Relaxed structures from a DFT study of interstitial P in Sb2Se3 (Pnma)

They can include metastable forms and reference structures, such as a clean host or a free molecule. Learned potentials proposed many of the starting structures, and made any amorphous part.

A periodic cell (PSb24Se36, charge -3), relaxed in HSE06:
61
Lattice="0 0 -11.609 0 -11.9659 0 -12.0115 0 0" pbc="T T T"
Se -10.158 -2.148 -11.545
Sb -4.345 -8.998 -11.295
Sb -4.225 -0.958 -11.252
Sb -4.18 -5.017 -11.142
Se -10.45 -8.876 -11.031
Se -10.399 -5.181 -11.011
Se -6.577 -1.038 -10.176
Se -6.623 -8.952 -10.078
Se -6.569 -5.012 -10.114
Sb -11.75 -11.392 -9.692
Sb -11.643 -7.007 -9.74
Sb -11.853 -2.502 -9.622
Se -3.486 -10.97 -9.427
Se -3.428 -6.961 -9.365
Se -3.471 -2.981 -9.391
Se -9.648 -11.079 -8.064
Se -9.568 -6.945 -7.971
Se -9.655 -2.797 -7.958
Sb -5.585 -10.91 -7.836
Sb -5.557 -6.95 -7.845
Sb -5.587 -2.967 -7.819
Se -0.706 -4.896 -7.164
Se -0.732 -8.941 -7.139
Se -0.749 -0.887 -6.926
Se -4.427 -8.952 -6.466
Se -4.424 -0.956 -6.496
Se -4.454 -4.934 -6.431
Sb -10.356 -8.88 -6.289
Sb -10.367 -4.868 -6.206
Sb -10.303 -0.949 -6.147
Sb -1.71 -6.846 -5.265
Se -7.446 -11.018 -5.157
Sb -1.797 -10.849 -5.168
Se -7.484 -7.044 -5.156
Sb -1.769 -2.92 -5.179
Se -7.45 -3.016 -5.116
Se -11.326 -6.939 -4.294
Se -11.382 -2.958 -4.2
Se -11.471 -10.852 -4.052
Sb -6.179 -1.019 -3.881
Sb -6.326 -5.062 -3.804
Sb -6.365 -9.009 -3.748
Se -2.611 -0.938 -3.492
Se -2.525 -8.774 -3.424
Se -2.421 -4.941 -3.391
Se -8.302 -1.008 -2.274
Se -8.543 -9.009 -2.236
Se -8.472 -5.007 -2.249
Sb -0.317 -0.734 -1.976
Sb -0.356 -8.834 -1.864
Sb -0.263 -4.845 -1.712
Se -5.059 -3.015 -1.634
Se -5.221 -10.941 -1.531
Se -5.406 -6.998 -1.483
Se -1.668 -10.804 -0.658
Sb -7.79 -11.017 -0.461
Se -1.543 -6.839 -0.491
Sb -7.42 -3.026 -0.531
Se -1.532 -2.858 -0.484
Sb -7.855 -6.989 -0.416
P -10.425 -11.841 -0.178

A periodic cell (PSb24Se36, charge +3), relaxed in DD-RSH-CAM:
61
Lattice="0 0 -11.609 0 -11.9659 0 -12.0115 0 0" pbc="T T T"
Sb -4.273 -0.97 -11.177
Sb -4.245 -8.94 -11.088
Sb -4.25 -4.981 -11.107
Se -10.63 -1.064 -11.144
Se -10.517 -9.011 -10.961
Se -10.522 -5.047 -10.974
Se -6.622 -8.934 -10.068
Se -6.621 -5.023 -10.074
Se -6.587 -0.998 -10.046
Sb -11.863 -11.005 -9.881
Sb -11.875 -3.051 -9.884
Sb -11.739 -7.023 -9.615
Se -3.449 -10.933 -9.364
Se -3.434 -3.011 -9.37
Se -3.447 -6.972 -9.305
Se -9.648 -11.201 -8.215
Se -9.649 -2.855 -8.222
Se -9.554 -7.005 -8.086
Sb -5.579 -10.945 -7.778
Sb -5.564 -2.955 -7.796
Sb -5.572 -6.95 -7.693
Se -0.701 -1.012 -7.464
Se -0.659 -9.011 -7.34
Se -0.654 -4.97 -7.325
P -10.515 -1.048 -7.201
Se -4.474 -8.964 -6.357
Se -4.474 -4.929 -6.351
Se -4.415 -0.965 -6.436
Sb -10.323 -8.964 -6.278
Sb -10.3 -5.072 -6.291
Sb -1.74 -6.964 -5.523
Sb -1.816 -10.939 -5.376
Sb -1.799 -3.001 -5.393
Se -7.493 -11.06 -5.15
Se -7.554 -7.014 -5.14
Se -7.48 -2.942 -5.146
Sb -9.694 -1.032 -4.703
Se -11.324 -7.007 -4.494
Se -11.422 -10.901 -4.297
Se -11.417 -3.082 -4.291
Sb -6.446 -8.972 -3.724
Sb -6.437 -5.053 -3.698
Sb -6.256 -1.014 -3.693
Se -2.446 -8.954 -3.633
Se -2.423 -5.002 -3.641
Se -2.549 -0.996 -3.603
Se -8.57 -9.013 -2.156
Se -8.574 -4.96 -2.159
Se -8.396 -0.998 -2.066
Sb -0.347 -8.92 -1.98
Sb -0.337 -5.028 -1.956
Sb -0.414 -0.982 -2.009
Se -5.42 -6.975 -1.539
Se -5.362 -10.941 -1.417
Se -5.365 -3.015 -1.425
Se -1.583 -10.896 -0.702
Se -1.602 -6.968 -0.674
Se -1.578 -3.024 -0.706
Sb -7.755 -6.988 -0.432
Sb -7.687 -10.905 -0.278
Sb -7.691 -3.065 -0.289

A periodic cell (PSb24Se36, charge +2, net moment 1 μB), relaxed in DD-RSH-CAM:
61
Lattice="0 0 -11.609 0 -11.9659 0 -12.0115 0 0" pbc="T T T"
Sb -4.265 -0.981 -11.277
Sb -4.425 -8.795 -11.202
Se -10.543 -9.068 -10.989
Se -10.512 -5.077 -11.005
Sb -4.245 -4.903 -11.041
Se -10.543 -1.044 -10.996
P -1.652 -10.025 -10.502
Se -6.743 -8.902 -10.075
Se -6.652 -4.905 -10.084
Se -6.58 -0.915 -10.135
Sb -11.738 -7.09 -9.722
Sb -11.683 -3.047 -9.696
Se -3.419 -10.984 -9.459
Sb -11.457 -11.054 -9.377
Se -3.468 -2.905 -9.366
Se -3.51 -6.913 -9.341
Se -9.551 -7.025 -8.104
Se -9.504 -3.038 -8.104
Se -9.24 -11.005 -7.895
Sb -5.623 -2.86 -7.773
Sb -5.656 -6.864 -7.74
Se -0.532 -9.065 -7.338
Se -0.639 -4.97 -7.28
Se -0.553 -1.003 -7.34
Sb -5.943 -10.832 -7.249
Se -4.462 -8.847 -6.38
Sb -10.215 -5.055 -6.398
Se -4.488 -4.86 -6.418
Se -4.434 -0.849 -6.427
Sb -10.205 -8.995 -6.206
Sb -10.213 -1.1 -6.235
Sb -1.672 -10.991 -5.435
Sb -1.736 -6.947 -5.392
Sb -1.722 -3.07 -5.384
Se -7.551 -6.953 -5.169
Se -7.516 -2.929 -5.157
Se -7.498 -10.928 -5.053
Se -11.337 -10.999 -4.324
Se -11.377 -7.019 -4.35
Se -11.372 -2.995 -4.29
Sb -6.454 -4.943 -3.808
Se -2.476 -8.964 -3.655
Sb -6.378 -8.829 -3.653
Se -2.46 -5.012 -3.602
Sb -6.342 -1.053 -3.638
Se -2.47 -0.995 -3.589
Se -8.558 -8.923 -2.184
Sb -0.3 -8.873 -2.188
Se -8.556 -4.924 -2.198
Sb -0.256 -1.177 -2.197
Se -8.535 -0.93 -2.201
Sb -0.297 -5.014 -1.96
Se -5.419 -10.891 -1.46
Se -5.429 -6.909 -1.46
Se -5.414 -2.962 -1.505
Se -1.735 -10.914 -0.946
Se -1.513 -6.975 -0.695
Se -1.493 -3.017 -0.7
Sb -7.805 -6.914 -0.374
Sb -7.756 -2.923 -0.381
Sb -7.758 -10.912 -0.333

A periodic cell (PSb24Se36, charge +1), relaxed in DD-RSH-CAM:
61
Lattice="0 0 -11.609 0 -11.9659 0 -12.0115 0 0" pbc="T T T"
Sb -4.286 -8.966 -11.193
Sb -4.221 -5.001 -11.171
Sb -4.239 -1.015 -11.218
Se -10.306 -1.031 -11.124
Se -10.394 -8.792 -10.997
Se -10.357 -4.948 -10.949
Sb -0.607 -9.929 -10.163
Se -6.591 -1.023 -10.159
Se -6.627 -8.995 -10.112
Se -6.599 -4.986 -10.138
Sb -11.637 -6.848 -9.721
Sb -11.606 -2.942 -9.741
Se -3.485 -11.006 -9.407
Se -3.466 -6.985 -9.382
Se -3.424 -2.997 -9.407
P -11.335 -0.058 -9.346
Se -9.69 -11.162 -8.072
Se -9.54 -6.976 -7.997
Se -9.543 -2.896 -7.986
Sb -5.603 -6.954 -7.809
Sb -5.556 -2.976 -7.82
Sb -5.608 -10.943 -7.728
Se -0.668 -4.889 -7.26
Se -0.731 -9.037 -7.143
Se -0.774 -1.01 -6.945
Se -4.443 -8.941 -6.432
Se -4.447 -4.966 -6.435
Se -4.417 -0.974 -6.421
Sb -10.267 -4.952 -6.347
Sb -10.377 -8.887 -6.178
Sb -10.335 -1.043 -6.069
Sb -1.8 -10.99 -5.277
Sb -1.781 -6.944 -5.34
Sb -1.795 -2.985 -5.269
Se -7.526 -11.02 -5.244
Se -7.534 -7.029 -5.201
Se -7.51 -3.039 -5.198
Se -11.353 -6.992 -4.373
Se -11.438 -10.934 -4.187
Se -11.427 -3.043 -4.193
Sb -6.368 -1.045 -3.858
Sb -6.41 -9.013 -3.839
Sb -6.379 -5.038 -3.829
Se -2.528 -8.853 -3.503
Se -2.481 -5.058 -3.45
Se -2.525 -1.006 -3.426
Se -8.51 -5.015 -2.253
Se -8.493 -1.005 -2.265
Se -8.533 -9.001 -2.243
Sb -0.234 -1.094 -2.155
Sb -0.31 -8.839 -2.128
Sb -0.342 -4.992 -1.924
Se -5.342 -10.975 -1.506
Se -5.345 -7.008 -1.527
Se -5.313 -3.008 -1.549
Se -1.508 -10.925 -0.819
Se -1.435 -2.989 -0.608
Sb -7.702 -11.01 -0.457
Sb -7.707 -7 -0.478
Se -1.484 -6.963 -0.515
Sb -7.65 -3.024 -0.463

A periodic cell (PSb24Se36, net moment 1 μB), relaxed in DD-RSH-CAM:
61
Lattice="0 0 -11.609 0 -11.9659 0 -12.0115 0 0" pbc="T T T"
Sb -4.251 -8.91 -11.01
Sb -4.247 -4.942 -11.044
Sb -4.252 -0.97 -10.986
Se -10.54 -9.012 -10.941
Se -10.51 -5.031 -10.946
Se -10.539 -1.059 -10.949
Se -6.637 -4.975 -10.047
Se -6.614 -8.922 -9.918
Se -6.609 -1.002 -9.9
Sb -11.699 -11.014 -9.607
Sb -11.699 -7 -9.589
Sb -11.708 -3.057 -9.606
Se -3.424 -10.935 -9.217
Se -3.461 -6.871 -9.195
Se -3.467 -3.046 -9.196
Se -9.528 -7.025 -8.058
Se -9.547 -2.997 -8.062
Se -9.549 -10.999 -8.048
Sb -5.641 -10.936 -7.767
Sb -5.647 -6.917 -7.703
Sb -5.661 -2.978 -7.713
Se -0.648 -8.99 -7.278
Se -0.628 -4.986 -7.324
Se -0.654 -0.997 -7.265
Sb -10.285 -9.005 -6.263
Se -4.528 -8.916 -6.317
Sb -10.271 -5.02 -6.256
Se -4.533 -4.941 -6.252
Sb -10.289 -1.045 -6.253
Se -4.52 -0.972 -6.346
Sb -1.697 -10.962 -5.37
Sb -1.712 -3.027 -5.365
Sb -1.702 -6.938 -5.347
Se -7.607 -11.004 -5.193
Se -7.706 -6.901 -5.162
Se -7.716 -3.123 -5.172
Se -11.361 -10.982 -4.308
Se -11.336 -6.971 -4.337
Se -11.344 -3.031 -4.336
Sb -6.425 -8.964 -3.934
Sb -6.413 -1.058 -3.921
Sb -6.451 -5.001 -3.846
Se -2.415 -8.9 -3.584
Se -2.429 -1.062 -3.601
Se -2.479 -4.984 -3.547
Se -4.783 -10.969 -2.742
Se -8.472 -9.04 -2.136
Se -8.523 -4.986 -2.101
Se -8.477 -0.947 -2.144
Sb -0.355 -4.963 -1.957
Sb -0.334 -0.985 -1.965
Sb -0.322 -8.929 -1.948
Se -5.34 -7.032 -1.39
Se -5.335 -2.913 -1.379
P -5.485 -10.934 -0.701
Se -1.533 -10.939 -0.653
Se -1.538 -6.948 -0.614
Se -1.542 -2.967 -0.628
Sb -7.703 -7.002 -0.354
Sb -7.705 -3.014 -0.367
Sb -7.999 -10.998 -0.318

A periodic cell (PSb24Se36, charge -1), relaxed in DD-RSH-CAM:
61
Lattice="0 0 -11.609 0 -11.9659 0 -12.0115 0 0" pbc="T T T"
Sb -4.272 -8.91 -11.066
Sb -4.289 -0.912 -11.07
Sb -4.219 -4.931 -10.966
Se -10.554 -9.011 -10.937
Se -10.528 -5.028 -10.932
Se -10.562 -1.057 -10.944
Se -6.628 -4.969 -10.011
Se -6.597 -8.905 -9.887
Se -6.6 -1.027 -9.885
Sb -11.713 -11.011 -9.604
Sb -11.712 -7 -9.577
Sb -11.74 -3.06 -9.593
Se -3.422 -10.936 -9.235
Se -3.442 -6.871 -9.171
Se -3.441 -3.04 -9.169
Se -9.556 -10.996 -8.053
Se -9.526 -7.032 -8.069
Se -9.563 -2.982 -8.077
Sb -5.616 -10.939 -7.773
Sb -5.628 -6.93 -7.688
Sb -5.634 -2.985 -7.73
Se -0.646 -8.991 -7.271
Se -0.622 -4.981 -7.337
Se -0.66 -0.992 -7.265
Sb -10.275 -8.997 -6.266
Se -4.507 -8.947 -6.307
Sb -10.247 -5.008 -6.256
Sb -10.288 -1.047 -6.257
Se -4.521 -0.971 -6.328
Se -4.546 -4.952 -6.209
Sb -1.698 -10.96 -5.357
Sb -1.71 -3.03 -5.376
Sb -1.698 -6.93 -5.347
Se -7.608 -11.012 -5.182
Se -7.739 -6.909 -5.214
Se -7.782 -3.143 -5.203
Se -11.334 -3.035 -4.355
Se -11.357 -10.976 -4.301
Se -11.329 -6.964 -4.342
Sb -6.4 -8.976 -3.923
Sb -6.5 -5.011 -3.916
Sb -6.4 -1.074 -3.911
Se -2.406 -8.89 -3.58
Se -2.409 -1.075 -3.606
Se -2.466 -4.981 -3.546
Se -4.8 -11.013 -2.787
Se -8.48 -9.045 -2.115
Se -8.542 -5.001 -2.087
Se -8.469 -0.931 -2.118
Sb -0.31 -8.918 -1.96
Sb -0.342 -4.954 -1.954
Sb -0.321 -0.986 -1.96
Se -5.34 -7.021 -1.375
Se -5.345 -2.922 -1.378
P -5.483 -10.908 -0.71
Se -1.532 -10.938 -0.671
Se -1.535 -6.939 -0.624
Se -1.544 -2.966 -0.634
Sb -7.708 -7.007 -0.365
Sb -7.701 -3.019 -0.359
Sb -7.982 -10.99 -0.29

A periodic cell (PSb24Se36, charge -2, net moment 1 μB), relaxed in DD-RSH-CAM:
61
Lattice="0 0 -11.609 0 -11.9659 0 -12.0115 0 0" pbc="T T T"
Se -10.17 -2.065 -11.511
Sb -4.304 -8.982 -11.251
Sb -4.2 -5.046 -11.187
Sb -4.19 -0.982 -11.214
Se -10.438 -8.861 -10.994
Se -10.402 -5.137 -11.024
Se -6.571 -1.032 -10.175
Se -6.633 -8.985 -10.095
Se -6.572 -5.013 -10.107
Sb -11.669 -6.968 -9.768
Sb -11.776 -11.351 -9.656
Sb -11.874 -2.492 -9.587
Se -3.484 -10.974 -9.404
Se -3.469 -6.994 -9.369
Se -3.471 -2.99 -9.393
Se -9.647 -11.065 -8.042
Se -9.582 -6.908 -7.965
Se -9.664 -2.803 -7.963
Sb -5.602 -10.927 -7.811
Sb -5.596 -6.95 -7.813
Sb -5.587 -2.976 -7.801
Se -0.731 -8.923 -7.159
Se -0.715 -4.869 -7.138
Se -0.743 -0.902 -6.93
Se -4.414 -0.962 -6.48
Se -4.44 -8.956 -6.449
Se -4.44 -4.954 -6.433
Sb -10.353 -8.87 -6.258
Sb -10.339 -4.889 -6.219
Sb -10.291 -0.936 -6.128
Se -7.453 -11.033 -5.172
Sb -1.787 -10.78 -5.227
Se -7.494 -7.049 -5.161
Sb -1.726 -6.843 -5.24
Se -7.452 -3.031 -5.152
Sb -1.767 -2.945 -5.209
Se -11.326 -6.929 -4.269
Se -11.461 -10.84 -4.096
Se -11.412 -2.933 -4.141
Sb -6.191 -1.045 -3.902
Sb -6.348 -9.017 -3.785
Sb -6.319 -5.064 -3.8
Se -2.631 -0.907 -3.498
Se -2.512 -8.786 -3.404
Se -2.442 -4.952 -3.384
Se -8.477 -5.014 -2.257
Se -8.318 -1.021 -2.299
Se -8.522 -9.01 -2.24
Sb -0.42 -0.808 -2.092
Sb -0.31 -8.848 -1.869
Sb -0.239 -4.876 -1.75
Se -5.073 -3.03 -1.639
Se -5.234 -10.957 -1.541
Se -5.403 -6.993 -1.484
Se -1.589 -10.824 -0.613
Sb -7.696 -11.017 -0.496
Se -1.535 -6.862 -0.489
Sb -7.437 -3.029 -0.549
Se -1.49 -2.844 -0.52
Sb -7.865 -6.998 -0.402
P -10.416 -11.805 -0.143

A periodic cell (PSb24Se36, charge -3), relaxed in DD-RSH-CAM:
61
Lattice="0 0 -11.609 0 -11.9659 0 -12.0115 0 0" pbc="T T T"
Se -10.161 -2.145 -11.542
Sb -4.335 -8.998 -11.288
Sb -4.216 -0.962 -11.249
Sb -4.174 -5.015 -11.146
Se -10.456 -8.876 -11.032
Se -10.404 -5.181 -11.013
Se -6.579 -1.038 -10.167
Se -6.629 -8.956 -10.07
Se -6.572 -5.011 -10.106
Sb -11.764 -11.377 -9.691
Sb -11.662 -7.006 -9.735
Sb -11.868 -2.523 -9.627
Se -3.481 -10.97 -9.419
Se -3.427 -6.965 -9.36
Se -3.469 -2.98 -9.383
Se -9.643 -11.074 -8.066
Se -9.563 -6.944 -7.979
Se -9.65 -2.803 -7.961
Sb -5.595 -10.909 -7.828
Sb -5.568 -6.95 -7.839
Sb -5.601 -2.967 -7.816
Se -0.707 -4.893 -7.167
Se -0.732 -8.939 -7.143
Se -0.749 -0.888 -6.934
Se -4.424 -8.951 -6.455
Se -4.422 -0.957 -6.489
Se -4.452 -4.932 -6.422
Sb -10.348 -8.883 -6.284
Sb -10.358 -4.872 -6.204
Sb -10.297 -0.949 -6.143
Sb -1.716 -6.849 -5.269
Se -7.45 -11.021 -5.168
Sb -1.802 -10.848 -5.172
Se -7.486 -7.045 -5.164
Sb -1.774 -2.921 -5.184
Se -7.453 -3.016 -5.125
Se -11.325 -6.939 -4.287
Se -11.378 -2.958 -4.198
Se -11.462 -10.849 -4.051
Sb -6.169 -1.019 -3.887
Sb -6.355 -9.01 -3.753
Sb -6.317 -5.061 -3.809
Se -2.617 -0.935 -3.488
Se -2.529 -8.776 -3.42
Se -2.427 -4.941 -3.389
Se -8.478 -5.004 -2.254
Se -8.307 -1.008 -2.282
Se -8.548 -9.009 -2.244
Sb -0.311 -0.738 -1.978
Sb -0.343 -8.831 -1.868
Sb -0.25 -4.849 -1.719
Se -5.055 -3.016 -1.642
Se -5.215 -10.942 -1.543
Se -5.402 -6.998 -1.494
Se -1.662 -10.8 -0.648
Sb -7.782 -11.015 -0.463
Se -1.544 -6.838 -0.485
Sb -7.426 -3.023 -0.531
Se -1.532 -2.859 -0.478
Sb -7.862 -6.989 -0.417
P -10.426 -11.837 -0.178

A periodic cell (PSb24Se36, charge +1), relaxed in HSE06:
61
Lattice="0 0 -11.609 0 -11.9659 0 -12.0115 0 0" pbc="T T T"
Sb -4.246 -8.932 -11.216
Sb -4.233 -4.945 -11.171
Sb -4.287 -0.978 -11.196
Se -10.29 -8.975 -11.139
Se -10.34 -5.071 -10.959
Se -10.433 -1.22 -10.956
Se -6.593 -8.943 -10.171
Se -6.597 -4.986 -10.136
Se -6.62 -0.981 -10.12
Sb -0.583 -0.013 -10.126
Sb -11.57 -7.072 -9.757
Sb -11.63 -3.199 -9.71
Se -3.505 -10.907 -9.404
P -11.289 -9.934 -9.358
Se -3.431 -6.955 -9.413
Se -3.467 -2.972 -9.391
Se -9.664 -10.802 -8.056
Se -9.545 -7.093 -7.974
Se -9.546 -3.051 -7.994
Sb -5.546 -6.929 -7.821
Sb -5.589 -2.949 -7.82
Sb -5.604 -10.913 -7.743
Se -0.669 -5.085 -7.246
Se -0.723 -0.967 -7.168
Se -0.763 -8.96 -6.934
Se -4.449 -0.942 -6.452
Se -4.425 -8.915 -6.42
Se -4.451 -4.925 -6.443
Sb -10.274 -5.058 -6.339
Sb -10.391 -1.137 -6.171
Sb -10.323 -8.983 -6.069
Sb -1.802 -10.923 -5.289
Sb -1.794 -6.964 -5.289
Sb -1.79 -3.008 -5.341
Se -7.531 -10.994 -5.228
Se -7.511 -7.006 -5.189
Se -7.536 -3.014 -5.198
Se -11.377 -2.982 -4.365
Se -11.45 -11.023 -4.204
Se -11.443 -6.917 -4.194
Sb -6.379 -8.988 -3.853
Sb -6.398 -4.994 -3.824
Sb -6.426 -1.02 -3.835
Se -2.479 -4.893 -3.468
Se -2.533 -1.091 -3.505
Se -2.524 -8.945 -3.439
Se -8.482 -8.98 -2.257
Sb -0.253 -8.824 -2.175
Se -8.507 -4.962 -2.241
Se -8.529 -0.985 -2.225
Sb -0.339 -1.087 -2.123
Sb -0.353 -4.931 -1.928
Se -5.312 -6.959 -1.551
Se -5.345 -10.96 -1.504
Se -5.342 -2.96 -1.515
Se -1.474 -10.959 -0.775
Se -1.434 -6.932 -0.626
Sb -7.692 -10.95 -0.456
Sb -7.637 -6.963 -0.465
Sb -7.693 -2.993 -0.473
Se -1.498 -2.992 -0.536

A periodic cell (PSb24Se36, charge +1), relaxed in DD-RSH-CAM:
61
Lattice="0 0 -11.609 0 -11.9659 0 -12.0115 0 0" pbc="T T T"
Sb -4.241 -8.933 -11.219
Sb -4.228 -4.945 -11.172
Sb -4.284 -0.98 -11.196
Se -10.288 -8.988 -11.148
Se -10.342 -5.072 -10.968
Se -10.439 -1.211 -10.968
Se -6.594 -8.943 -10.166
Se -6.6 -4.987 -10.129
Se -6.624 -0.982 -10.114
Sb -0.597 -0.005 -10.113
Sb -11.58 -7.077 -9.758
Sb -11.641 -3.195 -9.719
Se -3.499 -10.909 -9.4
Se -3.425 -6.955 -9.409
Se -3.46 -2.971 -9.387
P -11.283 -9.924 -9.346
Se -9.655 -10.807 -8.053
Se -9.537 -7.095 -7.977
Se -9.537 -3.043 -8.005
Sb -5.554 -6.929 -7.82
Sb -5.598 -2.948 -7.818
Sb -5.615 -10.913 -7.732
Se -0.671 -5.082 -7.256
Se -0.726 -0.964 -7.168
Se -0.762 -8.969 -6.937
Se -4.423 -8.914 -6.41
Se -4.452 -4.923 -6.434
Se -4.449 -0.941 -6.442
Sb -10.271 -5.051 -6.341
Sb -10.379 -1.129 -6.181
Sb -10.317 -8.974 -6.06
Sb -1.812 -10.926 -5.285
Sb -1.799 -6.965 -5.291
Sb -1.791 -3.008 -5.346
Se -7.53 -10.996 -5.236
Se -7.51 -7.01 -5.198
Se -7.537 -3.016 -5.205
Se -11.372 -2.986 -4.363
Se -11.449 -11.022 -4.197
Se -11.435 -6.913 -4.2
Sb -6.368 -8.987 -3.853
Sb -6.391 -4.996 -3.826
Sb -6.418 -1.022 -3.835
Se -2.481 -4.899 -3.468
Se -2.537 -1.093 -3.5
Se -2.529 -8.939 -3.437
Se -8.49 -8.981 -2.262
Sb -0.247 -8.834 -2.168
Se -8.514 -4.961 -2.245
Se -8.538 -0.985 -2.228
Sb -0.327 -1.083 -2.126
Sb -0.341 -4.937 -1.928
Se -5.31 -6.959 -1.556
Se -5.342 -10.96 -1.51
Se -5.343 -2.96 -1.521
Se -1.481 -10.955 -0.775
Se -1.436 -6.935 -0.615
Sb -7.697 -10.949 -0.455
Sb -7.645 -6.964 -0.466
Sb -7.701 -2.993 -0.469
Se -1.498 -2.996 -0.535

A periodic cell (PSb24Se36, charge +1), relaxed in r2SCAN+rVV10:
61
Lattice="0 0 -11.609 0 -11.9659 0 -12.0115 0 0" pbc="T T T"
Se -10.29 -9.012 -11.177
Sb -4.232 -8.938 -11.2
Sb -4.219 -4.95 -11.15
Sb -4.279 -0.977 -11.175
Se -10.339 -5.081 -10.983
Se -10.445 -1.19 -10.984
Se -6.608 -8.945 -10.156
Sb -0.623 -11.965 -10.091
Se -6.616 -4.987 -10.114
Se -6.643 -0.989 -10.106
Sb -11.603 -7.093 -9.769
Sb -11.651 -3.196 -9.748
Se -3.484 -10.906 -9.363
P -11.281 -9.92 -9.35
Se -3.409 -6.962 -9.376
Se -3.446 -2.972 -9.355
Se -9.631 -10.812 -8.074
Se -9.521 -7.088 -7.999
Se -9.519 -3.03 -8.032
Sb -5.585 -6.932 -7.812
Sb -5.623 -2.948 -7.805
Sb -5.656 -10.914 -7.716
Se -0.677 -5.073 -7.283
Se -0.732 -0.962 -7.169
Se -0.772 -8.976 -6.942
Se -4.427 -8.917 -6.402
Sb -10.264 -5.039 -6.356
Se -4.451 -4.924 -6.426
Se -4.45 -0.934 -6.432
Sb -10.359 -1.107 -6.203
Sb -10.312 -8.958 -6.057
Sb -1.827 -10.927 -5.273
Sb -1.808 -6.957 -5.291
Sb -1.795 -3.013 -5.342
Se -7.535 -11.004 -5.245
Se -7.51 -7.015 -5.203
Se -7.536 -3.02 -5.211
Se -11.36 -2.98 -4.356
Se -11.44 -11.018 -4.18
Se -11.418 -6.909 -4.202
Sb -6.338 -8.99 -3.863
Sb -6.362 -4.998 -3.835
Sb -6.39 -1.028 -3.842
Se -2.545 -1.097 -3.481
Se -2.537 -8.925 -3.423
Se -2.491 -4.907 -3.45
Se -8.5 -8.98 -2.29
Se -8.528 -4.967 -2.275
Se -8.55 -0.985 -2.251
Sb -0.232 -8.842 -2.153
Sb -0.305 -1.08 -2.121
Sb -0.316 -4.941 -1.922
Se -5.295 -6.962 -1.564
Se -5.328 -10.963 -1.515
Se -5.335 -2.96 -1.52
Se -1.485 -10.944 -0.772
Se -1.444 -6.935 -0.601
Sb -7.707 -10.949 -0.468
Sb -7.652 -6.964 -0.482
Sb -7.72 -2.998 -0.478
Se -1.502 -3.005 -0.532
